Within hybrid DFT (HSE06), PdRhIrO₆ in P3̄1c is found to have a computed VBM–CBM gap of 0.00 eV. Within r²SCAN+U, Cs₂Ni₃RhF₁₂ in R3̄m is found to have a computed VBM–CBM gap of 0.00 eV. Ca₄Bi₂O in P2₁/m was studied in r²SCAN+rVV10, where its computed VBM–CBM gap equals 0.52 eV. KGe₂N₃ in Cmc2₁ was studied in hybrid DFT (HSE06), where its computed VBM–CBM gap equals 3.25 eV. Zr₄NiGa₃ in Pmm2 was studied in DFT (r2SCAN), where its computed VBM–CBM gap equals 0.00 eV. Within hybrid DFT (HSE06), Na₃Tl(NO₃)₄ in R32 is found to have a computed VBM–CBM gap of 4.83 eV. ZnBeCr₄S₈ in F4̄3m was studied in hybrid DFT (HSE06), where its computed VBM–CBM gap equals 2.39 eV. Within DFT (r2SCAN), PuHfO3 in Pnma is found to have a computed VBM–CBM gap of 0.39 eV. Within hybrid DFT (HSE06), MgCO₃ in Pnma is found to have a computed VBM–CBM gap of 6.74 eV. IrSiS in P2₁/c was studied in hybrid DFT (HSE06), where its computed VBM–CBM gap equals 1.81 eV. RbCuRuCl₆ in C2 was studied in hybrid DFT (HSE06), where its computed VBM–CBM gap equals 1.74 eV. Rh₂MnSi in P4/mmm was studied in DFT (r2SCAN), where its computed VBM–CBM gap equals 0.00 eV. Within hybrid DFT (HSE06), Rb₆AuBr₅ in C2/m is found to have a computed VBM–CBM gap of 4.50 eV. Within hybrid DFT (HSE06), K₄Y₃ScO₈ in R3̄m is found to have a computed VBM–CBM gap of 5.48 eV. Within hybrid DFT (HSE06), K3GaF6 in P21/c is found to have a computed VBM–CBM gap of 8.50 eV. Within DFT (r2SCAN), Co₃Ge in P6₃/mmc is found to have a computed VBM–CBM gap of 0.00 eV. CaTaNb₂O₈ in Cmmm was studied in DFT (r2SCAN), where its computed VBM–CBM gap equals 0.00 eV. CuMn₅(PO₄)₆ in P1 was studied in hybrid DFT (HSE06), where its computed VBM–CBM gap equals 0.81 eV. Cs₂NaBAs₂ in C2/m was studied in r²SCAN+rVV10, where its computed VBM–CBM gap equals 1.87 eV. BaFe₂(PO₄)₂ in P3₁21 was studied in hybrid DFT (HSE06), where its computed VBM–CBM gap equals 3.61 eV. In experiments on BaFe2(PO4)2 (R-3), the optical gap is 1.5 eV (optical spectroscopy). RbLi2VSe4 in I-42m was studied in r²SCAN+rVV10, where its computed VBM–CBM gap equals 1.13 eV. C13H11Cl2NO4 in P-1 was studied in r²SCAN+rVV10, where its computed VBM–CBM gap equals 1.52 eV. MnGeOSe in P2₁/c was studied in hybrid DFT (HSE06), where its computed VBM–CBM gap equals 2.02 eV. Within hybrid DFT (HSE06), Y₃IrO₇ in Cmcm is found to have a computed VBM–CBM gap of 1.67 eV.